MACE-MPA-0 (machine-learned potential) run on Al5CoW2 (space group #123) finished: lowest optical phonon at the zone centre (negative if imaginary) = -65.84 cm⁻¹
GW (G₀W₀@PBE) run on 4H-ZnS (space group P63mc), +1.6% biaxial strain in the (10-10) plane finished: calculated band gap = 3.18 eV; vs expt.: unstrained ZnS (4H, P63mc): band gap = 3.85 eV
DFT (PBEsol) run on Ge3Si2C (space group #44) finished: density of states within about 0.2 eV of the Fermi level = 0.092 states/eV per atom
rev-vdW-DF2 run on Mo3WSe4Te4 (space group #44) (remark: doubtful: it includes the strain energy of another functional's geometry) finished: energy of formation = -0.40 eV/atom
DFT (PBEsol) run on Sn2Pd2Cu3Ag (space group #160) finished: energy of formation = -0.16 eV/atom
PET-OMat-S (machine-learned potential) run on NaTl-type InLi finished: energy of formation = -0.26 eV/atom
PBE+D3 run on BiSbTe3 (space group #10), [010] axis strained uniaxially by +2% finished: uniaxial stress, positive in tension = 1.019 GPa
DFT (LDA) run on ZrSnO4 (space group C2) (remark: doubtful: it includes the strain energy of another functional's geometry) finished: energy of formation = -2.45 eV/atom
DFT (PBE) run on Zn2SiO4-II, +1.5% biaxial strain parallel to (001), zero out-of-plane strain (remark: doubtful) finished: hole mass (harmonic mean over directions) = 3.168 m_e
PBE+D3(BJ) run on θ-CuGa2 (space group P4/mmm), +4.5% biaxial strain in the (001) plane (remark: doubtful) finished: mean Fermi velocity = 10.19 10⁵ m/s, energy relative to the unstrained cell = 21.89 meV/atom
HSEsol run on Sn2SeTe (space group #166), [1-100]–[0001] shear strain: +6.75% finished: calculated band gap = 0.00 eV
MACE-MPA-0 (machine-learned potential) run on cubic perovskite PbCsF3, +2% equibiaxial strain in (001) finished: energy relative to the unstrained cell = 4.948 meV/atom, mean in-plane stress, positive in tension = 1.606 GPa
DFT (PBE) run on tetragonal WSi2 (space group #139) finished: density = 9.692 g/cm³, mean distance to the nearest neighbour = 2.616 Å, lattice constant a = 3.231 Å, lattice constant c = 7.877 Å, shortest distance from W to another atom = 2.631 Å; vs expt.: density = 9.9 g/cm³ (300 K), a = 3.212, c = 7.835 Å (MoSi2 type)
SevenNet-l3i5 (machine-learned potential) run on Pb2ZrSnO6 (space group P4mm) finished: lowest optical phonon at the zone centre (negative if imaginary) = -56.95 cm⁻¹
PBE+D3(BJ) run on rock-salt ZnO, +4.5% equibiaxial strain in (001) finished: volume = 10.3 Å³/atom; vs expt.: unstrained ZnO (P63mc): volume = 11.90 Å³/atom (293 K, diffraction)
DFT (r2SCAN) run on GeWTe3, freestanding sheet, same cell size and shape as GeCrTe3 finished: electron affinity = 4.32 eV
DFT (LDA) run on Zr2SeTe3 (space group #164) (remark: doubtful: it includes the strain energy of another functional's geometry) finished: energy of formation = -0.88 eV/atom
DFT (r2SCAN) run on TaZr (space group #164) finished: energy of formation = 0.28 eV/atom
AM05 run on Pb7S4Se3 (space group #160) finished: energy of formation = -0.52 eV/atom
CHGNet 0.3.0 (machine-learned potential) run on NiCoO3 (space group #148), -4.5% biaxial strain parallel to (0001), zero out-of-plane strain finished: energy relative to the unstrained cell = 41.51 meV/atom, mean in-plane stress, positive in tension = -19.70 GPa
PET-OMat-S (machine-learned potential) run on VTa2Ti3N6 (space group #38) finished: shear modulus (Hill average) = 141.9 GPa, Young's modulus (Hill average) = 366.0 GPa, Poisson's ratio (Hill average) = 0.290, longitudinal speed of sound in a polycrystal = 7.289 km/s, transverse speed of sound in a polycrystal = 3.966 km/s, elastic Debye temperature = 615.0 K
DFT (PBE) run on NbTaY2O8 (space group #3), [010] axis strained uniaxially by +1.5% finished: longest distance from Nb to its first shell of neighbours = 1.992 Å, mean transverse strain = -0.307 %
PBE+D3 run on Al2Ga (space group #139) finished: calculated band gap = 0.00 eV
SevenNet-l3i5 (machine-learned potential) run on MgZn4O5 (space group Cm), +2% biaxial strain in the (100) plane finished: energy relative to the unstrained cell = 5.511 meV/atom, mean in-plane stress, positive in tension = 3.573 GPa
DFT (PBE) run on In4N2PAs (space group #6) finished: density of states within about 0.2 eV of the Fermi level = 0.150 states/eV per atom
SCAN run on simple cubic Bi (space group Pm-3m) finished: bulk modulus = 54 GPa; vs expt.: Bi (R-3m): bulk modulus = 30 GPa
RPBE run on PtCoNiSi6 (space group P3m1) finished: density of states within about 0.2 eV of the Fermi level = 0.199 states/eV per atom
DFT (PBEsol) run on Mn2ReCSn (space group #123), +1% biaxial strain parallel to (001), zero out-of-plane strain finished: net moment = 0.54 μB/atom
DFT (PBEsol) run on HfTiO4 (space group P-3m1) finished: volume = 26.8 Å³/atom
PBE+D3(BJ) run on GaInS2 (space group #187), [0001] axis strained uniaxially by -2.4% finished: energy relative to the unstrained cell = 1.888 meV/atom, uniaxial stress, positive in tension = -1.030 GPa
PET-OMAD-S (machine-learned potential) run on SiGe (space group #194) (remark: without LO-TO splitting) finished: top optical phonon = 271 cm-1; vs expt.: Si0.5Ge0.5 (diamond-type random alloy, Fd-3m): highest zone-centre phonon = 490 cm⁻¹ (film, 300 K, Raman scattering)
GW (G₀W₀@PBE) run on wurtzite InP (space group #186), +1% equibiaxial strain in (0001) finished: calculated band gap = 1.32 eV; vs expt.: InP (P63mc): band gap = 1.42 eV (nanostructure, 300 K, photoluminescence)